Crystal, Space group, Case, Functional, Remark, Result, experiment
(11-20) BiGaCu2 surface, P-6m2, 6.1 Å thick layer, PBEsol, -, mean nearest-neighbour distance 2.522 angstrom; geometric slab thickness excluding atomic radii 4.567 angstrom; shortest interatomic contact 2.431 angstrom, -
WNbS4, P-6m2, "vanadium incorporated on the Nb sublattice, on 1 of 4 sublattice sites", PET-OMat-S (machine-learned potential), doubtful: it includes the strain energy of another functional's geometry, energy of substitution 0.41 eV, -
10H-lead iodide, P3m1, "ultrathin sheet, thickness of 2 layers", PET-OMat-S+D3(BJ) (machine-learned potential), -, cleavage energy 0.20 J/m², -
TiMoSe2Te2, P-6m2, "Sb substituting for Se, under -0.8% of biaxial strain in the (0001) plane (on the ordered crystal's own axes), 1 in 8", PBE+D3(BJ), "doubtful: the average over energy may be far from the value at the Fermi level itself, and can even change the other way", electronic density of states near the Fermi level (within about 0.4 eV) 0.661 states/eV per atom, -
(110) zincblende cadmium telluride surface, F-43m, 9.1 Å thick layer, vdW-DF, -, electron affinity 3.62 eV, "CdTe (zinc blende, F-43m): electron affinity = 4.28 eV (300 K)"
HfGeSi4N8, Pm, -, MACE-MPA-0+D3(BJ) (machine-learned potential), -, mean atomic volume 11.6 Å³/atom, -
TaNb2N3, P-6m2, -, PBE, -, a-axis length 2.953 angstrom; c-axis lattice parameter 8.653 angstrom, -
tungsten, Im-3m, -, PBE, -, a-axis length 3.186 angstrom; crystallographic density Dx 18.89 g/cm³; mean nearest-neighbour distance 2.759 angstrom; average distance d_avg from W to the 8 nearest atoms 2.759 angstrom, "a = 3.165 Å (powder, X-ray diffraction standard value), density = 19.25 g/cm³ (near STP)"
CrLiSSe, R3m, -, r2SCAN, -, calculated electronic band gap 1.22 eV, -
SnPbS2, P21/m, "ultrathin sheet, thickness of 3 layers", GLLB-SC, -, hole conductivity effective mass (directional harmonic mean) 0.294 m_e, -
Zr2Fe, I4/mcm, -, r2SCAN+rVV10, -, electronic density of states near the Fermi level (within about 0.4 eV) 0.973 states/eV per atom, -
(100) PtK2H4 surface, I4/mmm, 11.3 Å thick layer, PBEsol, -, geometric slab thickness excluding atomic radii 10.63 angstrom; shortest interatomic contact 1.636 angstrom, -
(110) cubic aluminum arsenide surface, -, 8.0 Å thick layer, vdW-DF, -, electron affinity 3.87 eV, AlAs (F-43m): electron affinity = 3.5 eV (approximate value)
YTaO4, P21, -, PBEsol, -, "a-axis length 5.134 angstrom; lattice parameter b 5.180 angstrom; c-axis lattice parameter 5.337 angstrom; ∠(a, c) of the conventional cell 97.61 degrees", -
SbGaSe2Te, C2/m, -, PBE+D3(BJ), -, electronic density of states near the Fermi level (within about 0.2 eV) 0.310 states/eV per atom, -
TiNbSi4, Amm2, "(010) surface, 5.3 Å film", PBE, -, electronic density of states near the Fermi level (within about 0.2 eV) 0.658 states/eV per atom, -
ordered MgAl0.5In0.5PO5, P21, -, r2SCAN, -, ΔEf -2.66 eV/atom, -
(10-10) NiAs-type vanadium phosphide surface, P63/mmc, 10.9 Å thick layer, MS2, -, work function 4.81 eV, -
(110) calcium bromide chloride surface, P2/m, 10.6 Å thick layer, PET-OMAD-S+D3(BJ) (machine-learned potential), -, surface energy γ 0.43 J/m², -
pyrite-type rhodium diselenide, -, -, PBE, -, electronic density of states near the Fermi level (within about 0.4 eV) 0.666 states/eV per atom, -
(111) antifluorite sodium sulfide surface, -, 11.3 Å thick layer, LAK, doubtful: it includes the strain energy of another functional's geometry, surface energy γ 0.32 J/m², -
Ga4PN3, P-43m, -, PBEsol+D3(BJ), doubtful: it includes the strain energy of another functional's geometry, GaN–GaP mixing energy (F-43m endmembers as reference) 205.2 meV atom⁻¹, -
wurtzite magnesium oxide, -, "Ga incorporated on the Mg sublattice, on 1 of 18 sublattice sites", PBEsol, -, energy of substitution 3.05 eV, -
ordered Sn0.25Si0.75, P-4m2, "neutral Si vacancy (next to 2 Si and 2 Sn), 32-atom cell, Si-rich growth conditions", PBEsol, -, E_f 2.09 eV, -